DFT results

When alpha-As₂Te₃ (space group C2/m, No. 12) (+3% shear deformation between [001] and [010]) is calculated with r2SCAN+D3(BJ), the computed VBM–CBM gap is 0.5 eV. As measured, unstrained As2Te3 (C2/m) has a band gap of 0.43 eV.
We ran MACE-MPA-0 (machine-learned potential) on MnCrAl6 (space group P4/mmm) and found that its Voigt–Reuss–Hill shear modulus is 69.73 GPa, its isotropic Young's modulus in the Voigt–Reuss–Hill (VRH) scheme is 170.4 GPa, its elastic tensor component C11 is 153.2 GPa, its elastic tensor component C12 is 91.53 GPa, its elastic tensor component C13 is 51.89 GPa and its elastic tensor component C33 is 223.3 GPa.
When HgZn3S2Se2 (space group R3m) is calculated with HSE06, the unit-cell edge length a is 3.996 Å, the c is 39.77 Å, the density is 5.606 g cm⁻³, the nearest-neighbor distance averaged over all atoms is 2.415 Å, the shortest S–neighbor distance in the first coordination shell is 2.342 Å and the distance from S to its farthest first-shell neighbor is 2.415 Å.
When La2Ni3MnSi4 (space group P-4m2) is calculated with PET-OMat-S (machine-learned potential), the bulk elastic modulus is 98 GPa.
When intermetallic Pd₂AuAgSn₄ (space group P-3m1, No. 164) (under uniaxial strain of +1.5% in the [0001] direction, other dimensions fixed) is calculated with OFR2, the density of electronic states g(E) within roughly 0.2 eV on either side of the Fermi level is 0.364 states/eV per atom and the stress along the uniaxial loading direction (positive for tension) is 2.148 GPa.
We ran PBEsol on the calcium aluminum bismuth oxide Ca₂AlBiO₆ (space group I4/m, No. 87) (remark: doubtful) and found that its hole effective mass (harmonic mean over directions) is 1.882 m_0.
When Cd₅SnSTeSe₄ (space group Cm, No. 8) is calculated with HSE06, the computed VBM–CBM gap is 0.0 eV.
We ran r2SCAN on the niobium molybdenum nitride NbMoN₂ (space group R-3m, No. 166) (6 GPa) and found that its computed VBM–CBM gap is 0.0 eV.
When the barium cadmium hydride Ba₂CdH₆ (space group I4/mmm, No. 139) is calculated with LDA, the average volume per atom is 14 A^3/atom.
When the chromium nickel arsenide CrNi₆As (space group P4/mmm, No. 123) (lattice parameters set to CrNi₆Sb values) is calculated with MVS (remark: doubtful: the cells may be in different spin or electronic states, so their differences needn't come from the stated change), the net magnetic moment μ is 0.8 μ_B/atom.
We ran PET-OMat-S (machine-learned potential) on intermetallic Au₅Ag (space group P-62m, No. 189) and found that its heat of formation is 0.0 eV atom⁻¹.
When the tantalum sulfide TaS₂ (space group P4₂/mnm, No. 136) is calculated with MS-PBEl, the density of electronic states g(E) within roughly 0.2 eV on either side of the Fermi level is 0.447 states/eV per atom.